First-principles data

zinc-blende CdTe [F-43m], +2.4% biaxial strain in the (001) plane by MACE-MPA-0 (machine-learned potential) → mean atomic volume 37.3 Å³/atom; vs measured: unstrained CdTe (F-43m): volume 34.01 Å³/atom (diffraction)
CuAl3 [I4/mmm] by SevenNet-l3i5 (machine-learned potential) → mean atomic volume 15.1 Å³/atom
hcp Zn [P63/mmc], -2.4% biaxial strain in the (0001) plane by PBEsol+D3(BJ) → mean atomic volume 13.0 Å³/atom; vs measured: unstrained Zn (P63/mmc): volume 15.21 Å³/atom (diffraction)
Li2O [Fm-3m], -2% biaxial strain in the (001) plane by rigid-ion Morse (force field) → mean atomic volume 8.1 Å³/atom; vs measured: unstrained Li2O (Fm-3m): volume 8.18 Å³/atom (diffraction)
delafossite AgInO2, +4.5% biaxial strain in the (0001) plane by PBE → mean atomic volume 16.4 Å³/atom; vs measured: unstrained AgInO2 (R-3m): volume 14.63 Å³/atom (diffraction)
TiAl [I41/amd] by EAM (force field) (remark: doubtful: it relaxed to a cell whose proportions differ from the given one's by over 8%) → mean atomic volume 17.4 Å³/atom
cubic ReO3 by PBE → mean atomic volume 13.5 Å³/atom; vs measured: volume 13.02 Å³/atom (diffraction)
CdSe [Cmc21] by Stillinger-Weber (force field) → mean atomic volume 27.7 Å³/atom; vs measured: CdSe (P63mc): volume 28.05 Å³/atom (diffraction)
3R-ScCuO2, at 7.5 GPa by PET-OMAD-S+D3(BJ) (machine-learned potential) → mean atomic volume 11.7 Å³/atom; vs measured: ScCuO2 (R-3m) at ambient pressure: volume 12.75 Å³/atom (diffraction)
rhombohedral Sb, +1% biaxial strain in the (10-10) plane by PET-OMAD-S (machine-learned potential) → mean atomic volume 30.2 Å³/atom; vs measured: unstrained Sb (R-3m): volume 30.21 Å³/atom (299 K, diffraction)
rocksalt ZnS by MS2 → mean atomic volume 16.1 Å³/atom; vs measured: ZnS (P63mc): volume 19.81 Å³/atom (diffraction)
Cs3NaF4 [Pm-3m] by PBEsol → mean atomic volume 24.3 Å³/atom
Nowotny–Juza LiZnP, -0.5% uniaxial strain along [001] by rev-vdW-DF2 → mean atomic volume 15.7 Å³/atom; vs measured: unstrained LiZnP (F-43m): volume 16.08 Å³/atom (diffraction)
AlB2-type TaB2 by PET-OMAD-S (machine-learned potential) → mean atomic volume 9.0 Å³/atom; vs measured: volume 8.93 Å³/atom (diffraction)
TaRuNiAl [P4mm] by PBEsol → mean atomic volume 13.8 Å³/atom
ordered Mg0.5Zn0.5O [R3m], +2.25% uniaxial strain along [11-20] by PBEsol → mean atomic volume 11.9 Å³/atom
ordered In0.5Al0.5Sb [P-4m2], -0.75% biaxial strain in the (001) plane by PET-OMAD-S (machine-learned potential) → mean atomic volume 31.5 Å³/atom
α-Sn, at 4 GPa by PBEsol → mean atomic volume 32.3 Å³/atom; vs measured: Sn (Fd-3m) at ambient pressure: volume 34.19 Å³/atom (diffraction)
GeCoSi [F-43m] by PET-OMat-S (machine-learned potential) → mean atomic volume 14.0 Å³/atom
ordered Sr0.5Ca0.5WO4 [I-4] by PBE → mean atomic volume 14.4 Å³/atom
MoSi2-type TaNi2, -1% uniaxial strain along [110] by PBEsol → mean atomic volume 12.7 Å³/atom; vs measured: unstrained TaNi2 (I4/mmm): volume 13.11 Å³/atom (diffraction)
zincblende BeS [F-43m], at 9 GPa by PET-OMAD-S (machine-learned potential) → mean atomic volume 13.0 Å³/atom
C15 ZrV2 [Fd-3m] by PET-MAD-S 1.6 (machine-learned potential) → mean atomic volume 16.7 Å³/atom; vs measured: volume 17.15 Å³/atom (diffraction)
Rb [Im-3m] by PBEsol → mean atomic volume 86.2 Å³/atom; vs measured: volume 88.37 Å³/atom (77 K, diffraction)
cubic perovskite CsCdF3 [Pm-3m], +2% biaxial strain in the (001) plane by rSCAN → mean atomic volume 18.3 Å³/atom
ZnSO4 [I-4] by LDA → mean atomic volume 14.1 Å³/atom; vs measured: ZnSO4 (Pnma): volume 11.55 Å³/atom (diffraction)
ordered Sn0.5Ge0.25Si0.25 [P-4m2] by PBEsol → mean atomic volume 27.7 Å³/atom
zincblende GaAs, at 6 GPa by PET-OMAD-S (machine-learned potential) → mean atomic volume 21.0 Å³/atom; vs measured: GaAs (F-43m) at ambient pressure: volume 22.59 Å³/atom (diffraction)
CsO3Br [R3m] by PBE+D3 → mean atomic volume 21.6 Å³/atom
TiWAlC [P63mc] by WC → mean atomic volume 13.3 Å³/atom
CsCl-type MgY, +0.8% uniaxial strain along [110] by MEAM (force field) → mean atomic volume 26.7 Å³/atom; vs measured: unstrained MgY (Pm-3m): volume 27.65 Å³/atom (diffraction)
AlBN2 [Cm] by PBE → mean atomic volume 8.3 Å³/atom